DFT results

* Be2Mn2Al3Rh5Se16 [P2/m]: HSE calculated band gap 0.00 eV
* vanadium dioxyfluoride [No. 9]: r²SCAN rigidity modulus 42 GPa, elastic modulus (E) 88 GPa
* PbF2 [Fm-3m]: HSE06 with spin-orbit coupling calculated band gap 5.32 eV; vs observed: band gap 5.0 eV (cubic)
* Ir$_{6}$Ga$_{2}$B [No. 87]: r2SCAN+rVV10 atomic volume 13.5 Å^3/atom
* Al$_{2}$CrMoO$_{6}$ [No. 164]: r2SCAN+U maximum atomic magnetic moment μ$_{max}$ 2.55 Bohr magnetons, magnetisation μ$_{0M}$ 0.35 T, energy by which FM order is favored over the best competing order -79 meV per magnetic atom
* 2H-molybdenum disulfide [No. 194], carriers: electrons: a thermal average over PBEsol's bands (fitted to HSE06's, with spin-orbit coupling) electron conductivity effective mass (HSE06) 0.638 m_0
* Ti$_{6}$SiC$_{4}$ [No. 63]: r²SCAN imaginary part of the interband dielectric function averaged over 800–2500 nm 26.4, ⟨σ$_{abs}$⟩/V over the 700–1350 nm band for a small sphere in H₂O 5.3 μm² per μm³, ⟨σ$_{abs}$⟩/V over the 400–700 nm band for a small sphere in H₂O 11.8 μm² per μm³
* chalcopyrite CuBSe$_{2}$ [No. 122], temperature: 300: r²SCAN largest eigenvalue of κ$_{lat}$ (r2SCAN, phonon BTE, T = 300 K) 7.99 W/(m·K), mean κ$_{lat}$ at room temperature with no phonon–isotope scattering (r2SCAN phonon BTE) 7.56 W/(m·K), four-phonon contribution to the total scattering rate of heat-carrying phonons at room temperature (BTE, r2SCAN) 6.3 %, r2SCAN BTE mean free path Λ$_{50}$ at 50% thermal conductivity accumulation at room temperature 103.7 nm, κ$_{ph}$,a (300 K, r2SCAN BTE) 6.95 W/(m·K), r2SCAN lattice thermal conductivity κ$_{L}$ in the b direction at room temperature from the phonon Boltzmann equation 6.95 W/(m·K)
* chromium tantalate [No. 65]: r2SCAN+U calculated smallest direct band-gap energy E$_{g}$,dir 1.41 eV; vs observed: CrTaO4 (alloy, P42/mnm): band gap 2.82 eV (UV-vis diffuse reflectance)
* WTeSe [No. 160], carriers: electrons: a model fitted to full electron-phonon transport (PBEsol, on bands fitted to HSE06's, with spin-orbit coupling) (remark: not converged) optimized power factor S²σ for electron doping (directional mean, model calibrated on full matrix elements) 58 μW/(cm K²)
* MgBe$_{3}$O$_{4}$ [No. 215], temperature: 300, grain: 20: r²SCAN c-axis lattice thermal conductivity at room temperature from the Boltzmann transport equation with r2SCAN 48.37 W/(m·K)
* ordered Mg$_{0.5}$Hg$_{0.5}$SnAs$_{2}$ [No. 82], (123) surface: r2SCAN+rVV10 surface energy γ 0.71 J m-2
* α-NaFeO2-type SrHfN$_{2}$: HSE calculated smallest direct band-gap energy E$_{g}$,dir 1.85 eV, D$_{calc}$ 8.58 g/cm^3, decomposition energy ΔE$_{d}$ (compound minus competing phases) 11 meV/atom
* Pb$_{2}$As [No. 164]: optB86b-vdW net magnetic moment μ 0.00 μB/atom
* KHg$_{2}$AlTe$_{4}$ [No. 152], (01$\bar{1}$2) surface: r²SCAN surface energy γ 0.21 J m-2
* indium monosulfide [No. 140]: r²SCAN calculated smallest direct band-gap energy E$_{g}$,dir 0.43 eV; vs observed: InS (Pnnm): smallest direct gap 2.44 eV (single crystal, 300 K, optical measurements)